{"formula": "Be", "sg": "P6_3/mmc", "xc": "LDA", "remark": "doubtful", "electronic density of states near the Fermi level (within about 0.2 eV) [states/eV per atom]": 0.059}
{"formula": "beta-AlCo", "xc": "PBEsol", "electronic density of states near the Fermi level (within about 0.2 eV) [states/eV per atom]": 0.413, "mean Fermi velocity ⟨vF⟩ [10⁵ m/s]": 3.267, "modulus of rigidity (Hill average) [GPa]": 118.9, "isotropic Young's modulus in the Voigt–Reuss–Hill (VRH) scheme [GPa]": 296.2, "single-crystal elastic constant C11 [GPa]": 303.3, "single-crystal elastic constant C12 [GPa]": 139.7, "expt.": "Young's modulus = 294 GPa (B2)"}
{"formula": "Al", "sg": "Fm-3m", "case": "+1.5% biaxial strain in the (001) plane", "xc": "r2SCAN", "electronic density of states near the Fermi level (within about 0.2 eV) [states/eV per atom]": 0.359, "mean Fermi velocity ⟨vF⟩ [10⁵ m/s]": 15.46, "ħω_p (directional average) [eV]": 12.38, "ωp (basal plane) [eV]": 12.48, "ħω_p,c [eV]": 12.19, "mean ρ0 × λ over crystal directions [10⁻¹⁶ Ω m²]": 5.322, "expt.": "unstrained Al (Fm-3m): plasma energy = 15.1 eV (Drude plasma energy), plasma energy = 12.5 eV (Drude fit to optical data), plasma energy = 14.98 eV, product of resistivity and mean free path = 7.6 10⁻¹⁶ Ω m² (single crystal, by Fuchs' model, residual resistivity against thickness)"}
{"formula": "NiCu2Pt", "sg": "F-43m", "xc": "LDA", "electronic density of states near the Fermi level (within about 0.2 eV) [states/eV per atom]": 1.017, "mean Fermi velocity ⟨vF⟩ [10⁵ m/s]": 2.086, "maximum site-projected spin moment [Bohr magnetons]": 0.000, "spin polarization around the Fermi energy [%]": -38.85}
{"formula": "CaC2-type C2Y", "case": "-3% strain along the [001] axis, no transverse cell relaxation", "xc": "PW91", "electronic density of states near the Fermi level (within about 0.2 eV) [states/eV per atom]": 0.244, "mean Fermi velocity ⟨vF⟩ [10⁵ m/s]": 9.686, "energy relative to the unstrained structure [meV per atom]": 20.79, "stress along the uniaxial loading direction (positive for tension) [GPa]": -16.91}
{"formula": "C2Mo", "sg": "P6/mmm", "case": "same cell size and shape as MoB2", "xc": "r2SCAN", "electronic density of states near the Fermi level (within about 0.2 eV) [states/eV per atom]": 0.688, "mean Fermi velocity ⟨vF⟩ [10⁵ m/s]": 6.169}
{"formula": "B2HfZr", "sg": "P4/mmm", "xc": "PBE", "electronic density of states near the Fermi level (within about 0.2 eV) [states/eV per atom]": 0.572, "mean Fermi velocity ⟨vF⟩ [10⁵ m/s]": 6.446}
{"formula": "BInNSb", "sg": "R3m", "xc": "PBE+D3(BJ)", "electronic density of states near the Fermi level (within about 0.2 eV) [states/eV per atom]": 0.136}